Volume: theory against experiment

### Tb2Au5F21 (P-1)
| source | value | notes |
|---|---|---|
| r2SCAN | 15.03 Å³/atom | calculated |
| expt. | 15.35 Å³/atom | diffraction |

### C6H10N18O2 (P-1)
| source | value | notes |
|---|---|---|
| r²SCAN+rVV10 | 9.69 Å³/atom | calculated |
| expt. | 10.02 Å³/atom | 173 K, diffraction |

### Rb2PuCl6 (P63mc)
| source | value | notes |
|---|---|---|
| r²SCAN+rVV10 | 29.65 Å³/atom | calculated |
| expt. | 31.11 Å³/atom | diffraction |

### CrNbF6 (I4/mmm)
| source | value | notes |
|---|---|---|
| PBE | 17.69 Å³/atom | calculated |
| PBE+U | 17.97 Å³/atom | calculated |
| r2SCAN | 17.1 Å³/atom | calculated |
| MACE-MPA-0+D3(BJ) (machine-learned potential) | 17.87 Å³/atom | calculated |
| r²SCAN+U | 17.19 Å³/atom | calculated |
| expt. | 16.22 Å³/atom | 293 K, diffraction |

### Ca2CuO2Br2 (I4/mmm)
| source | value | notes |
|---|---|---|
| r²SCAN+D3(BJ) | 18.1 Å³/atom | calculated |
| r²SCAN+U+rVV10 | 18.17 Å³/atom | calculated |
| PBE | 20.97 Å³/atom | calculated |
| r2SCAN | 18.99 Å³/atom | calculated |
| PBE+D3(BJ) | 17.91 Å³/atom | calculated |
| expt. | 18.52 Å³/atom | diffraction |

### YbOs2Al10 (Cmcm)
| source | value | notes |
|---|---|---|
| r2SCAN | 16.12 Å³/atom | calculated |
| expt. | 16.24 Å³/atom | 293 K, diffraction |

### Cu2O(AsO4) (Pnnm)
| source | value | notes |
|---|---|---|
| r2SCAN | 12.76 Å³/atom | calculated |
| expt. | 13.06 Å³/atom | diffraction |

### C5H4BF3N2O3 (Pca21)
| source | value | notes |
|---|---|---|
| r²SCAN+rVV10 | 10.7 Å³/atom | calculated |
| expt. | 11.24 Å³/atom | 173 K, diffraction |